{"compound": "ZrTiN2", "space_group": "P3m1", "system": "neutral N vacancy, 36-atom cell, from the pure elements", "method": "GGA-PBE", "defect formation energy [eV]": 2.8}
{"compound": "GaAl₂InSc₄N₈", "space_group": "P2/m", "system": "point defect Zn(Al), 1/4 substitution", "method": "PW91", "remark": "doubtful: it includes the strain energy of another functional's geometry", "substitution energy E_sub [eV]": 3.4}
{"compound": "Ag", "space_group": "Fm-3m", "system": "(111) surface, 16.8 Å film", "method": "LDA", "WF [eV]": 4.9, "experimental value": "work function = 4.6 eV (single crystal, (111) face, UPS secondary electron cutoff)"}
{"compound": "(112̄0) Al₂CTe surface", "space_group": "R3m", "system": "7.3 Å thick film", "method": "GGA-PBE", "EA [eV]": 3.9}
{"compound": "TaTiSi₂", "space_group": "Immm", "method": "MACE-MPA-0 (machine-learned potential)", "Hill shear modulus [GPa]": 65.34, "Young's modulus (Voigt–Reuss–Hill average) [GPa]": 173.1, "VRH Poisson's ratio": 0.325, "longitudinal wave velocity of the polycrystalline aggregate [km s⁻¹]": 5.668, "polycrystalline transverse sound velocity [km s⁻¹]": 2.888, "elastic Debye temperature θD [K]": 389.8}
{"compound": "(0001) TiC surface", "space_group": "P6₃/mmc", "system": "8.6 Å thick film", "method": "GGA-PBE", "EA [eV]": 4.1}
{"compound": "Zn3STe2", "space_group": "P3m1", "system": "(11-20) surface, 4.1 Å film", "method": "HSE06@PBE", "calculated Eg (direct) [eV]": 3.473}
{"compound": "InLiTe₂", "space_group": "P3m1", "system": "neutral point defect Li(In), 36-atom supercell, referenced to the pure elements", "method": "PET-OMat-S (machine-learned potential)", "defect formation energy [eV]": 0.4}
{"compound": "InGaSSe", "space_group": "R3m", "system": "sheet, 2 layers", "method": "PBE+D3(BJ)", "average distance from each atom to its closest neighbor [Å]": 2.510, "out-of-plane distance between the outermost atoms [Å]": 13.09, "average spacing between adjacent layers [Å]": 8.044}
{"compound": "GaIn₄P₅", "space_group": "Cm", "system": "neutral point defect In(P) (site 1 of 5), 30-atom supercell, referenced to the pure elements", "method": "PBE+D3(BJ)", "remark": "doubtful: it includes the strain energy of another functional's geometry", "defect formation energy [eV]": 2.9}
{"compound": "MgZn4S5", "space_group": "R3m", "system": "(11-20) surface, 3.8 Å film", "method": "PBEsol+D3(BJ)", "EA [eV]": 2.8}
{"compound": "B20 NiSi", "system": "neutral point defect V(Si), 32-atom supercell, Ni-rich conditions", "method": "SevenNet-0 (machine-learned potential)", "defect formation energy [eV]": -1.3}
{"compound": "W3S5Te", "system": "sheet", "method": "r²SCAN", "remark": "doubtful", "EA [eV]": 3.3}
{"compound": "wurtzite MgSe", "space_group": "P63mc", "system": "(10-10) surface, 18.3 Å film", "method": "RPBE+D3", "EA [eV]": 3.6}
{"compound": "(110) InP surface", "system": "12.5 Å thick film", "method": "HSE06@PBE", "calculated band gap Eg [eV]": 1.8, "experimental value": "bulk InP (F-43m): band gap = 1.3 eV (300 K)"}
{"compound": "MoWS₂Se₂", "space_group": "Pm", "system": "two-dimensional crystal, 1 monolayer", "method": "PBE+D3(BJ)", "ionization energy [eV]": 5.4}
{"compound": "SrCaC2O6", "space_group": "R-3", "method": "GGA-PBEsol", "⟨ε∞⟩": 2.739, "directionally averaged long-wavelength refractive index": 1.655, "signed birefringence (nε − nω)": -0.185}
{"compound": "ZnCd₃S₄", "space_group": "P1", "system": "neutral point defect Liᵢ, 32-atom host supercell", "method": "GGA-PBE", "calculated largest energy gap near the Fermi level [eV]": 1.341, "calculated energy gap between occupied and unoccupied states [eV]": 0.000}
{"compound": "rhombohedral SbI₃", "space_group": "R3̄", "method": "LDA", "conduction-band effective mass [m_0]": 0.45}
{"compound": "AlIn₂AsSb₂", "space_group": "Imm2", "system": "-4.5% (001) epitaxial strain, {001} in tetragonal indexing", "method": "WC", "calculated energy gap between occupied and unoccupied states [eV]": 0.000}
{"compound": "Li₂Sb₂SeS₃", "space_group": "Pm", "method": "PET-OMat-S (machine-learned potential)", "remark": "doubtful: the cell and its end members may not have kept one structure", "ΔE_mix vs. P21/m LiSbS₂ and P21/m LiSbSe₂ [meV atom⁻¹]": 6.382}
{"compound": "WMo₂Hf₃N₆", "space_group": "P6̄2m", "method": "GGA-PBEsol", "ΔHf [eV/atom]": -1.0}
{"compound": "PtSnS₄", "space_group": "C2/m", "method": "HSE", "calculated band gap Eg [eV]": 1.3}
{"compound": "TiZrLi₄Si₂O₁₀", "space_group": "P4mm", "method": "GGA-PBEsol", "hole effective mass (harmonic mean over directions) [m_0]": 1.520, "ΔE_mix vs. P4/nmm Li₂TiSiO₅ and P4/nmm Li₂ZrSiO₅ [meV atom⁻¹]": 8.979}
{"compound": "PtBiTe", "space_group": "P213", "method": "GGA-PBEsol", "density of electronic states g(E) within roughly 0.4 eV on either side of the Fermi level [states/eV per atom]": 0.457}
{"compound": "delafossite ScCuO₂", "space_group": "R3̄m", "system": "neutral point defect V(Sc), 28-atom host supercell", "method": "GGA-PBEsol", "average outward relaxation of the first-neighbor shell around the defect [Å]": 0.264, "max. displacement of host atoms [Å]": 0.320}
{"compound": "monoclinic KO₃Cl", "method": "optB86b-vdW", "calculated Eg (direct) [eV]": 5.550, "experimental value": "band gap = 8.0 eV (reflection and photoemission yield spectra)"}
{"compound": "(112̄0) NbTaNa₂O₆ surface", "space_group": "R3̄", "system": "5.5 Å thick film", "method": "GGA-PBEsol", "calculated Eg (direct) [eV]": 3.481}
{"compound": "hexagonal H₂CdO₂", "system": "two-dimensional crystal, 2L", "method": "r2SCAN+D3(BJ)", "out-of-plane distance between the outermost atoms [Å]": 8.749, "average spacing between adjacent layers [Å]": 4.597}
{"compound": "Zn₂Mg₃O₅", "space_group": "I4/mmm", "system": "neutral point defect V(Zn), 50-atom host supercell", "method": "WC", "remark": "doubtful: the moment doesn't fit the electron count, so bands are partly filled on this k-mesh", "total magnetic moment per cell [μB]": 0.666, "maximum atom-resolved spin moment [μB]": 0.093}
{"compound": "Ni", "space_group": "Fm-3m", "system": "(001) surface, 5.3 Å film", "method": "WC", "net magnetic moment μ [Bohr magnetons per atom]": 0.7}
{"compound": "(0001) alpha-Ti₂O₃ surface", "system": "7.0 Å thick film", "method": "GGA-PBEsol", "average distance from each atom to its closest neighbor [Å]": 1.914, "slab thickness d between the centres of the outermost atoms [Å]": 5.539, "shortest interatomic distance [Å]": 1.822}